First-principles data

formula, space group, system, lab value, theory, result
K2InGaSe4, I-42m, -, -, PBEsol, lowest optical phonon frequency at Γ (imaginary shown as negative) 70.81 1/cm
Y2Sc3AlN6, Cm, -, -, SCAN, CBM effective mass 0.28 m_e
ScYAl2O6, P-3m1, -, -, SevenNet-0 (machine-learned potential), volume per atom 11 Å³/atom
ordered AlP0.5As0.5, R3m, -, -, PBEsol, calculated direct band gap 2.125 eV
ZrSiC2, P3m1, -, -, PBEsol, calculated direct band gap 0.326 eV
Sr2NbTiO6, P4/mmm, at 3 GPa, -, PBEsol, volume per atom 12 Å³/atom
ordered Mg0.5Zn0.5O, P-4m2, +0.5% biaxial strain in the (001) plane, -, PBE, cell length a 3.299 Å; unit cell dimension c 4.514 Å; crystallographic density Dx 4.112 g/cm3; avg. NN distance rNN 1.994 Å; minimum distance from O to its nearest neighbors 1.989 Å; longest O–X distance (X = first-shell neighbor) 2.009 Å
tetragonal ZrOS, P4/nmm, +3% uniaxial strain along [110], unstrained ZrOS (P213): volume = 15.40 Å³/atom (diffraction), MACE-MPA-0 (machine-learned potential), volume per atom 14 Å³/atom
Li7Sn2, Cmmm, +1.5% uniaxial strain along [010], -, PBEsol, calculated Eg 0.0 eV
PtCo3Si4, Amm2, +3.38% shear strain between [100] and [001], -, PBEsol, mean density of states in a window of roughly ±0.2 eV centred on EF 0.590 states/eV per atom; spin polarization around the Fermi energy -28.89 %; maximum atom-resolved spin moment 0.438 μ_B; E_strained − E_unstrained 5.091 meV per atom; tangential stress 4.103 GPa
Ba2PbWO6, I4/m, -, -, r²SCAN, crystallographic density Dx 7.830 g/cm3; avg. NN distance rNN 2.148 Å; cell length a 6.056 Å; unit cell dimension c 8.808 Å; avg. NN distance at the Pb site (6 neighbors) 2.478 Å
LiSbO3, R-3, -4.5% biaxial strain in the (11-20) plane, -, SCAN, calculated Eg 3.7 eV